First-principles data

PBEsol+DMFT predicts that a Mn dopant on a Ta site (Mn_Ta) (site 2 of 2) in intermetallic TaIr (Pmma) (1 of 12 replaced) has a largest local d moment surviving at long times in the paramagnet of 2.834 Bohr magnetons and a max. instantaneous d moment of 3.202 Bohr magnetons. DFT-PBEsol gives a Nb dopant on an Al site (Nb_Al) in NiAs-type aluminum monophosphide (P6_3/mmc) (1 of 24 replaced) a density of states N(E) averaged over approximately EF ± 0.4 eV of 0.234 states/eV per atom. DFT-HSE06 gives the (001) surface of barium strontium sulfide Ba2SrS3 (Immm) (film thickness 13.2 Å) a VBM depth below vacuum of 4.31 eV. PET-OMat-S (machine-learned potential) gives Mg2Rh6C (Fm-3m) a Hill shear modulus of 98.52 GPa, an isotropic Young's modulus in the Voigt–Reuss–Hill (VRH) scheme of 252.0 GPa, an elastic constant C11 of 322.4 GPa, an elastic constant C12 of 123.5 GPa, an elastic constant C44 of 97.92 GPa and a Poisson's ratio (Hill) of 0.279. DFT-r2SCAN gives a Co dopant on a Ca site (Co_Ca) in alpha-calcium difluoride (1 of 8 replaced) a total spin moment per cell of 3 Bohr magnetons and a maximum atom-resolved spin moment of 2.790 Bohr magnetons. DFT-PBEsol gives the gallium aluminum nitride GaAl2N3 (Cc) a V/N of 10.8 Å³ per atom. DFT-r2SCAN gives a P dopant on a Si site (P_Si) (site 9 of 11) in Ge4Si11C (Pm) (1 of 22 replaced) a density of states N(E) averaged over approximately EF ± 0.4 eV of 0.112 states/eV per atom. DFT-HSE06 predicts that Sn4Ge4SeSTe6 (P-1) (remark: doubtful: the cell and its end members may not have kept one structure) has a ΔE_mix vs. C2/m Sn2Ge2SeTe3 and C2/m Sn2Ge2STe3 of 0.315 meV/atom. r²SCAN+SOC gives Rh3Cu (R-3m) (remark: doubtful: it includes the strain energy of another functional's geometry) an enthalpy of formation of 0.03 eV per atom. DFT-r2SCAN gives Ru substituting for Zr in monoclinic ZrO2 (P21/c) (1 in 8) (remark: doubtful) a calculated width of the largest electronic gap close to EF of 0.904 eV. Experiment gives undoped ZrO2 (P21/c) a band gap of 5.5 eV. DFT-r2SCAN gives intermetallic Co7Ga3 (010) (C2/m) (film thickness 8.1 Å) a surface energy per unit area of 1.90 J m-2. DFT-PBEsol gives intermetallic TaWMo4Al2 (R-3m) a density of states N(E) averaged over approximately EF ± 0.2 eV of 0.871 states/eV per atom, a Hill shear modulus of 67.85 GPa, an isotropic Young's modulus in the Voigt–Reuss–Hill (VRH) scheme of 185.0 GPa, an elastic constant C11 of 351.0 GPa, an elastic constant C12 of 176.1 GPa and an elastic constant C13 of 149.4 GPa. SevenNet-l3i5 (machine-learned potential) gives the tantalum niobium silicide Ta3NbSi3 (Cmcm) a V/N of 16.0 Å³ per atom. HISS+SOC predicts that the scandium bismuth sulfide Sc2BiS (C2/m) has a calculated bandgap energy of 0.00 eV. DFT-HSE06 predicts that a Rh dopant on a Si site (Rh_Si) in ZrSiO4 (zirconium(IV) silicate) (I4_1/amd) (1 of 6 replaced) has a substitutional energy of 9.49 eV. DFT-HSE06 predicts that GaAl2N2As (P1) has a density of states N(E) averaged over approximately EF ± 0.4 eV of 0.032 states/eV per atom.